Compound & Symmetry & System & Functional & Remark & Result & experiment \\
\hline
Cu$_2$BeSnTe$_4$ & I$\bar{4}$, #82 & negative charge carriers (e⁻) & r2SCAN+SOC & The undoped crystal's own electrons and holes change the coefficient by 10 μV/K or more up to 10¹⁸ per cm³ at 300 K, up to 10¹⁹ at 600 K and up to 10²⁰ at 900 K, and the second set's often at heavier doping and lower temperature too. Those values hang on the gap, and on giving electrons and holes the same relaxation time. r2SCAN usually makes a gap too narrow. HSE06 gives these bands a gap of 0.57 eV & Seebeck coefficient S at T = 600 K and doping concentration 1e+18 cm⁻³ -66 μV/K; Seebeck coefficient S at T = 600 K and doping concentration 1e+19 cm⁻³ -155 μV/K; Seebeck coefficient S at T = 600 K and doping concentration 1e+20 cm⁻³ -148 μV/K; Seebeck coefficient S at T = 600 K and doping concentration 1e+21 cm⁻³ -58 μV/K & - \\
Mn$_5$VO$_8$ & C2/m, #12 & - & r2SCAN+U & - & formation enthalpy -2.15 eV atom⁻¹ & - \\
ZnIn$_2$Se$_2$S$_2$ & C2, #5 & - & r2SCAN and r2SCAN+rVV10 & - & static k value 9.6 & - \\
SrCaB$_5$O$_9$Cl·H$_2$O & P1, #1 & evaluated at temperature T = 300 K & r2SCAN meta-GGA & - & lattice thermal conductivity along the a axis within a single 100 nm grain 1.9 W/mK; single-grain lattice thermal conductivity κ$_l$ (b axis, 100 nm grain) 1.7 W/mK; single-grain lattice thermal conductivity κ$_l$ (c axis, 100 nm grain) 1.8 W/mK & - \\
Y2AgAuO4 & P-6m2 & - & r2SCAN meta-GGA & - & ν of the strongest IR band 325 cm-1; intensity of the strongest IR band 2815 km/mol; total IR intensity 5022 km/mol; largest ω$_{LO}$ among the polar modes 680 cm-1 & - \\
Ba6SrZr(BO3)6 & R-3 & at 600 K & r2SCAN meta-GGA & - & phononic part of the thermal conductivity 0.95 W/mK; κ$_{lat}$ without phonon-isotope scattering 0.96 W/mK; lattice contribution to the thermal conductivity with 100 nm grains 0.88 W/mK; phonon thermal diffusivity D$_{ph}$ 0.39 mm²/s; C$_V$ 2.47 MJ/(m³ K); C$_v$-weighted anharmonic phonon linewidth as % of frequency 6.6 & - \\
TlBiTe2 & R-3m & electrons & HSE06+SOC & - & maximum power factor per unit relaxation time (PF/τ) for Seebeck magnitudes ≥ 100 μV/K at 300 K 7.1 ×10¹⁰ W/(m K² s); maximum power factor per unit relaxation time (PF/τ) for Seebeck magnitudes ≥ 100 μV/K at 900 K 53 ×10¹⁰ W/(m K² s) & - \\
LiBaGe$_2$ & Pnma, #62 & holes & HSE06+SOC & - & maximum S²σ/τ at 300 K 0.0067 ×10¹⁰ W/(m K² s); maximum S²σ/τ at 600 K 0.038 ×10¹⁰ W/(m K² s); maximum S²σ/τ at 900 K 0.16 ×10¹⁰ W/(m K² s) & - \\
NiP$_2$O$_7$ & P2$_1$, #4 & evaluated at temperature T = 600 K & r2SCAN+U & - & κ$_L$ along a 3.4 W/mK; lattice thermal conductivity κ$_l$ in the b direction 2.2 W/mK; phonon thermal conductivity parallel to c 2.6 W/mK & - \\
Rb$_2$PaF$_7$ & C2/c, #15 & - & r2SCAN meta-GGA & - & atomic volume 16.6 Å³/atom & volume = 16.35 Å³/atom (100 K, diffraction) \\
NaP & P212121 & - & r2SCAN meta-GGA & - & high-frequency dielectric constant 7.00; ε$_{ion}$ 5.81; refraction index 2.65; refractive index anisotropy (Δn) 0.566; normal-incidence reflectivity from ε$_∞$ 0.204; electronic contribution to the polarizability 6.77 Å³ per formula unit & - \\
CuIn3Se5 & P1 & - & r2SCAN and r2SCAN+rVV10 & - & static k value 11.8 & - \\
VO(PO4) & C2/m & - & r2SCAN+rVV10 and r2SCAN & - & electron–LO-phonon coupling constant α$_e$ 5.61; hole–LO-phonon Fröhlich coupling α$_h$ 3.14; polaronic binding energy of a hole 291 meV; effective mass of the hole polaron 5.1 m₀; mean longitudinal optical phonon energy 91 meV & - \\
BaSrAuN & Cmcm, #63 & - & r2SCAN+rVV10 & - & phonon free energy F$_{ph}$(50 K) 25 meV/atom; phonon free energy F$_{ph}$(100 K) 17 meV/atom; phonon free energy F$_{ph}$(200 K) -10 meV/atom; phonon free energy F$_{ph}$(298 K) -48 meV/atom; phonon free energy F$_{ph}$(600 K) -209 meV/atom; phonon free energy F$_{ph}$(1000 K) -482 meV/atom & - \\
DySCl & P2$_1$/c, #14 & - & r2SCAN meta-GGA & - & ν of the strongest IR band 238 cm-1; intensity of the strongest IR band 258 km/mol; total IR intensity 982 km/mol; largest ω$_{LO}$ among the polar modes 352 cm-1 & - \\
V(CO$_3$)$_2$ & P2$_1$/c, #14 & evaluated at temperature T = 600 K & r2SCAN+U & - & median mean free path Λ of thermal energy carriers 3.6 nm; median group velocity of heat-carrying phonons 3.3 km s⁻¹; τ$_{median}$ of heat-conducting phonons 1.1 ps & - \\